BaTiO3 [Amm2]
functional: PBEsol
lattice constant a: 3.961 Å
unit-cell edge length b: 5.684 Å
lattice parameter c: 5.706 Å
D$_{calc}$: 6.028 g cm⁻³
average distance from each atom to its closest neighbor: 2.071 Å
shortest Ti–X distance (X in the first shell): 1.867 Å
experiment: a = 3.99, b = 5.669, c = 5.682 Å (diffraction, on the paper's own axes); BaTiO3 (phase not stated): density = 6.02 g/cm³ (with 0.45 wt% Fe2O3)

manganese cobalt nitride (Mn$_{2}$Co$_{2}$N) [Cmmm]
functional: PBEsol
remark: doubtful: it includes the strain energy of another functional's geometry
formation energy from the elements: -0.15 eV/atom

hafnium niobium nitride (HfNbN$_{2}$) [P$\bar{6}$]
functional: PBE
calculated energy gap: 0.00 eV

hexagonal diamond tin
functional: PBEsol
D$_{calc}$: 5.649 g cm⁻³
average distance from each atom to its closest neighbor: 2.827 Å
lattice constant a: 4.613 Å
lattice parameter c: 7.574 Å
mean distance d$_{avg}$ of the 4 nearest atoms from the Sn site: 2.830 Å
experiment: Sn (β (white), I41/amd): density = 7.31 g/cm³ (293 K)